Calculated properties

Task: estimate the revPBE result for monoclinic CrCl3 (remark: it relaxed far from the starting structure).
Answer: cell volume per atom 32.6 Å³/atom
Experimentally, CrCl3 (P3212) has a volume of 22.60 Å³/atom (diffraction).

Task: estimate the vdW-DF3-opt2 result for δ-YH2.
Answer: cell volume per atom 11.6 Å³/atom
As measured, it has a volume of 12.02 Å³/atom (diffraction).

Q: What does r2SCANh give for Lu (space group P6_3/mmc)?
A: The cell volume per atom is 29.8 Å³/atom.
When it is measured, the volume is 29.69 Å³/atom (diffraction).

Q: What does HSE06+D3 give for Sm2Ti2O5S2 (space group I4/mmm)?
A: The cell volume per atom is 14.8 Å³/atom.
In experiments on it, the volume is 15.22 Å³/atom (diffraction).

Task: estimate the DFT-HSE06 result for V6O13 (space group C2/m).
Answer: cell volume per atom 11.4 Å³/atom
In the lab, it shows a volume of 11.49 Å³/atom (diffraction).

Q: What does SCAN give for C15 HfV2?
A: The cell volume per atom is 16.3 Å³/atom.
In experiments on it, the volume is 16.80 Å³/atom (diffraction).

Q: What does r2SCAN+rVV10 give for MgTe2O5 (space group Pbcn)?
A: The cell volume per atom is 14.3 Å³/atom.
In experiments on MgTe2O5 (Pbcn), the volume is 14.44 Å³/atom (295 K, diffraction).

Task: estimate the BEEF-vdW result for HoPO4 (space group I4_1/amd).
Answer: cell volume per atom 12.2 Å³/atom
Experimentally, it has a volume of 11.86 Å³/atom (diffraction).

Q: What does vdW-DF3-opt2 give for SmRh2 (space group Fd-3m)?
A: The cell volume per atom is 17.9 Å³/atom.
In experiments on it, the volume is 17.86 Å³/atom (diffraction).

Task: estimate the r2SCAN+D4 result for LiZnP (space group F-43m).
Answer: cell volume per atom 15.3 Å³/atom
In the lab, it shows a volume of 16.08 Å³/atom (diffraction).

Task: estimate the r2SCAN+rVV10 result for BaCuTeF (space group P4/nmm).
Answer: cell volume per atom 22.5 Å³/atom

Task: estimate the r2SCAN+rVV10 result for CeIr2 (space group Fd-3m).
Answer: cell volume per atom 18.0 Å³/atom